DFT results

r2SCANh gives Ba2V4Te3O18 (C2/c) (on the r2SCAN structure) a computed E<sub>g</sub> (direct) of 4.01 eV. rVV10 predicts that Cu2CdSiS4 (Pmn21) has a computed E<sub>g</sub> (direct) of 0.76 eV. In experiments on it, the band gap is 2.52 eV (powder, UV/Vis/NIR diffuse reflectance). B3LYP predicts that Ba<sub>3</sub>ZnSb<sub>2</sub>O<sub>9</sub> (#194) has a computed E<sub>g</sub> (direct) of 4.10 eV. r²SCAN gives pyrochlore Nd<sub>2</sub>Zr<sub>2</sub>O<sub>7</sub> (remark: 4f levels left out) a computed E<sub>g</sub> (direct) of 4.12 eV. PBE0 gives orthorhombic LuFeO<sub>3</sub> (#62) (on the r2SCAN+U structure) a computed E<sub>g</sub> (direct) of 4.46 eV. As measured, LuFeO3 (Pnma) has an optical gap of 2.06 eV (orthorhombic perovskite, powder, direct-transition Tauc fit, UV-vis absorbance). DD-r2SCANH with spin-orbit coupling predicts that CsInTe<sub>2</sub> (#15) (on the r2SCAN+rVV10 structure) has a computed E<sub>g</sub> (direct) of 2.63 eV. HSE06 predicts that Sn<sub>2</sub>P<sub>2</sub>S<sub>6</sub> (#7) (remark: it relaxed far from the starting structure) has a computed E<sub>g</sub> (direct) of 3.00 eV. PBE0 gives Sr2CdGe2OS6 (P-421m) a computed E<sub>g</sub> (direct) of 4.37 eV. Experimentally, it has a band gap of 3.13 eV (tetragonal). HSE06 gives CaC2-type SrC<sub>2</sub> a computed E<sub>g</sub> (direct) of 3.82 eV. G₀W₀@HSE06 gives orthorhombic YFeO<sub>3</sub> (#62) (on the r2SCAN+U structure) a computed E<sub>g</sub> (direct) of 4.42 eV. In the lab, it shows a band gap of 2.6 eV (n-type electrode). PBE0 gives jalpaite (Ag<sub>3</sub>CuS<sub>2</sub>) a computed E<sub>g</sub> (direct) of 1.69 eV. Experiment gives it a band gap of 1.05 eV (room-temperature tetragonal, powder, 300 K, diffuse reflectance). r2SCANh gives K3B6O10Br (R3m) (on the r2SCAN structure) a computed E<sub>g</sub> (direct) of 6.63 eV. G₀W₀@r2SCAN predicts that TlBiTe<sub>2</sub> (#166) (on the r2SCAN+rVV10 structure) has a computed E<sub>g</sub> (direct) of 0.79 eV. HSEsol gives portlandite Ca(OH)<sub>2</sub> a computed E<sub>g</sub> (direct) of 5.97 eV. HSE06+D3 gives orthorhombic SiS2 (Ibam) a computed E<sub>g</sub> (direct) of 4.24 eV. PBE gives CdMoTeO<sub>6</sub> (#113) a computed E<sub>g</sub> (direct) of 3.32 eV. Measurements on it find a band gap of 3.59 eV (tetragonal).